DFT results

With optB88-vdW, we obtain for WC-type MoN [P-6m2] (remark: doubtful: it includes the strain energy of another functional's geometry) a ΔH_f of -0.51 eV atom⁻¹. In experiments on MoN (phase not stated), the formation enthalpy is -17 kcal/mol.
With DFT (PBEsol), we obtain for NiSi [Pmmn, No. 59] a ΔH_f of -0.55 eV atom⁻¹. Experimentally, NiSi (Pnma) has a formation enthalpy of -86.3 kJ/mol, or -0.447 eV/atom.
With DFT-LDA, we obtain for WZrS2Te2 [P-6m2, No. 187] a ΔH_f of -0.74 eV atom⁻¹.
With DFT (PBE), we obtain for ordered GaP0.25Sb0.75 [Amm2, No. 38] a ΔH_f of -0.17 eV atom⁻¹.
Calculations on InAlN2 [Cm] with AM05 (remark: doubtful: it includes the strain energy of another functional's geometry) yield a ΔH_f of -0.58 eV atom⁻¹.
Calculations on CaCuOS [Pmmm, No. 47] with DFT-LDA yield a ΔH_f of -1.44 eV atom⁻¹.
Calculations on Zr5NbN6 [P-3m1] with TPSS (remark: doubtful: it includes the strain energy of another functional's geometry) yield a ΔH_f of -1.73 eV atom⁻¹.
Calculations on In3BP2As2 [R3m, No. 160] with PET-OMAD-S (machine-learned potential) yield a ΔH_f of 0.04 eV atom⁻¹.